Computed values

Q: What does r²SCAN+D3(BJ) give for Y$_{3}$AlHf$_{2}$N$_{4}$ (Cm, #8)?
A: The atomic volume is 15.3 A^3/atom.

Q: What does PBEsol give for InSb-IV (Cmcm) (-1.2% uniaxial strain along [100])?
A: The atomic volume is 26.8 A^3/atom.
Measurements on unstrained InSb (F-43m) find a volume of 33.98 Å³/atom (diffraction).

Q: What does PET-OMAD-S (machine-learned potential) give for Pb2Sn2Se2TeS (Cm) (+1.6% uniaxial strain along [010])?
A: The atomic volume is 27.9 A^3/atom.

Q: What does MS2 give for La$_{2}$CuGe (Fm$\bar{3}$m, #225)?
A: The atomic volume is 24.7 A^3/atom.

Task: estimate the MACE-MPA-0+D3(BJ) (machine-learned potential) result for In2AlGaP3As (Cm) (+0.5% biaxial strain in the (010) plane).
Answer: atomic volume 23.7 A^3/atom

Task: estimate the LDA result for In3GaBi4 (P-4m2).
Answer: atomic volume 35.1 A^3/atom

Q: What does r2SCAN give for LiIrBi$_{2}$O$_{6}$ (R3, #146) (-2.4% biaxial strain in the (11-20) plane)?
A: The atomic volume is 12.3 A^3/atom.

Q: What does PET-OMat-S (machine-learned potential) give for YRuIrSi$_{2}$ (I$\bar{4}$m2, #119)?
A: The atomic volume is 16.7 A^3/atom.

Q: What does MACE-MPA-0 (machine-learned potential) give for Zn$_{2}$AlBiO$_{6}$ (R3, #146)?
A: The atomic volume is 11.3 A^3/atom.

Task: estimate the r2SCAN result for BaRaSe$_{2}$ (Pmmn, #59) (2 + 2 superlattice).
Answer: atomic volume 38.4 A^3/atom

Q: What does PET-MAD-S 1.6 (machine-learned potential) give for 3C-SiC (F$\bar{4}$3m, #216) (+1% biaxial strain in the (110) plane)?
A: The atomic volume is 10.5 A^3/atom.
Measurements on unstrained SiC (F-43m) find a volume of 10.35 Å³/atom (diffraction).

Q: What does PET-MAD-S 1.6 (machine-learned potential) give for In$_{3}$Ga$_{2}$AlAs$_{6}$ (P3m1, #156)?
A: The atomic volume is 25.6 A^3/atom.